Simulation summary

Ti2AlN in P63/mmc (-1% biaxial strain in the (0001) plane) was studied in HSE06, where its theoretical band gap E_g equals 0.00 eV. As measured, unstrained Ti2AlN (MAX phase, P63/mmc) has a band gap of 0 eV (a metal, no gap).
Within PBEsol, B2Al2N3As in Cmm2 is found to have a theoretical band gap E_g of 0.00 eV.
BaMgF4 in Cmcm was studied in MS-B86bl, where its theoretical band gap E_g equals 8.04 eV. As measured, BaMgF4 (Cmc21) has an optical gap of 9.5 eV (absorption onset from transmission and excitation spectra).
Within HSE12, Ti3Mo2Si2C7 in R3m (-1.5% biaxial strain in the (0001) plane) is found to have a theoretical band gap E_g of 0.00 eV.
Within r2SCAN, Lu3TeS2 in P-3m1 is found to have a theoretical band gap E_g of 0.00 eV.
SeIBr in P1 was studied in r2SCAN+D3(BJ), where its cell volume per atom equals 37.3 A^3/atom.
LaYSbSe in P2/m was studied in HSE06, where its cell volume per atom equals 29.2 A^3/atom.
Within SevenNet-l3i5 (machine-learned potential), Sc2N in P-3m1 (remark: without LO-TO splitting) is found to have a highest optical phonon frequency at Γ of 427 1/cm.